Calculated properties

Zr3Al, thin (0001)-oriented layer, about 10 Å thick
functional: r²SCAN
work function: 4.07 eV

tetragonal perovskite KNbO3, neutral vacant K site (Va_K), 30-atom cell, from the pure elements
functional: SevenNet-l3i5 (machine-learned potential)
defect formation energy: 4.05 eV

fluorite-type AuGa2(111) surface, 14.1 Å film
functional: GGA-PBEsol
mean distance to the nearest neighbour: 2.619 Å
distance between the film's outermost nuclei: 12.08 Å
shortest distance between two atoms: 2.596 Å

TiNbO4(100) surface in I-4m2, 3.9 Å film
functional: DFT-LDA
work function: 4.14 eV

MgO, thin (10-10)-oriented layer, about 12 Å thick, with Ni for the outermost Mg
functional: GGA-PBE
work function: 5.51 eV

TiBiRu2O6 in R3
functional: HSE
net moment: 0.10 μB per atom

ordered CuS0.5Te0.5 in P4mm, Sb substitutional on S (Sb_S), 6.25% Sb
functional: PBE+D3(BJ)
density of states within about 0.4 eV of the Fermi level: 0.535 states/eV per atom

ordered K0.5Rb0.5Au in Fm-3m, neutral vacant Rb site (Va_Rb), 32-atom cell, from the pure elements
functional: SevenNet-l3i5 (machine-learned potential)
defect formation energy: 1.20 eV

body-centered cubic V(110) surface, 10.5 Å film
functional: GGA-PBEsol
work function: 4.87 eV
observed: V (Im-3m): work function 4.3 eV (bulk)

antifluorite Be2B(311) surface in Fm-3m, 11.0 Å film
functional: GGA-PBE
mean distance to the nearest neighbour: 1.916 Å
distance between the film's outermost nuclei: 9.896 Å
shortest distance between two atoms: 1.786 Å

ordered Ta0.5Nb0.5N in P-6
functional: RPBE
density of states within about 0.4 eV of the Fermi level: 0.137 states/eV per atom

rhombohedral Al4C3(11-20) surface in R-3m, 6.7 Å film
functional: HSE
electron affinity: 3.02 eV

ordered Zr0.5Ti0.5Te2 in P2/m, free-standing 2D crystal, 2 layers
functional: rev-vdW-DF2
remark: doubtful: the k-mesh, or the interpolation on it, may be too coarse
density of states within about 0.2 eV of the Fermi level: 0.344 states/eV per atom

Ge5C in P3m1, neutral H in an interstitial position (H_i), 24-atom cell
functional: GGA-PBEsol
density of states within about 0.4 eV of the Fermi level: 0.158 states/eV per atom

LiAlH4(110) surface in P-43m, 8.5 Å film
functional: GGA-PBEsol
electron affinity: 3.08 eV

ordered NiGe0.5Si0.5(010) surface in Pmc2_1, 11.2 Å film
functional: r²SCAN
work function: 4.42 eV

HfZr2Se6 in R-3, free-standing 2D crystal, 1 layer
functional: PBE+D3(BJ)
hole mass (harmonic mean over directions): 0.173 m_e

In3Al3SbP5 in Cm
functional: DFT-LDA
mean distance from Sb to its 4 nearest neighbours: 2.664 Å
mean distance from P to its 4 nearest neighbours: 2.455 Å

BaSrTi2O6 in Amm2, N substituting for O (site 2 of 4), 8.33% N
functional: PBE+U
net spin moment of the cell: 0.999 μB
largest spin moment on one atom: 0.476 μB

WC-type TaN
functional: GGA-PBEsol
density of states within about 0.2 eV of the Fermi level: 0.036 states/eV per atom

TaNbS4 in P2/m
functional: DFT-LDA
remark: doubtful: it includes the strain energy of another functional's geometry
energy of mixing from TaS2 and NbS2 in the P-3m1 structure: -1.774 meV/atom

CdInAlS4 in R3m, free-standing 2D crystal, 1 layer
functional: PET-MAD-S 1.6+D3(BJ) (machine-learned potential)
cleavage energy: 0.28 J/m²

ScF3 in Pm-3m
functional: GGA-PBEsol
lattice constant a: 4.026 Å
density: 2.594 g/cm³
mean distance to the nearest neighbour: 2.013 Å
mean distance from Sc to its 6 nearest neighbours: 2.013 Å
observed: a = 4.011 Å (cubic ReO3-type, synchrotron X-ray powder diffraction), density 2.5 g/cm³

orthorhombic Cu2GeSe3(100) surface, 6.0 Å film
functional: PET-OMAD-S (machine-learned potential)
surface energy: 0.37 J/m²

delta-TiN(001) surface, 10.5 Å film
functional: GGA-PBE
density of states within about 0.2 eV of the Fermi level: 0.416 states/eV per atom

ordered Sn0.5Ge0.5O2(001) surface in P-42_1m, 6.1 Å film
functional: AM05
theoretical smallest direct gap: 1.260 eV

BiSbSeTe2 in P2_1/m, free-standing 2D crystal, 2 layers
functional: r2SCAN+D3(BJ)
electron affinity: 4.42 eV

gamma-GaSe in R3m, neutral Li interstitial, 28-atom cell, Ga-rich
functional: vdW-DF-C09
remark: doubtful: it includes the strain energy of another functional's geometry
defect formation energy: -0.15 eV

GaAl2P3 in Imm2
functional: MACE-MPA-0+D3(BJ) (machine-learned potential)
volume: 20.2 Å³ per atom

BiSbTe3, As substitutional on Te (As_Te) (next to 2 Bi and 4 Sb) in a sheet, 8.33% As
functional: revPBE
remark: doubtful
net spin moment of the cell: 0.037 μB
largest spin moment on one atom: 0.008 μB

Rb2ClBr in P4/mmm, (110) surface, 8.7 Å film
functional: GGA-PBE
electron affinity: 1.55 eV

ordered Hf0.25Zr0.75O2 in I-42m
functional: GGA-PBE
static permittivity: 103.9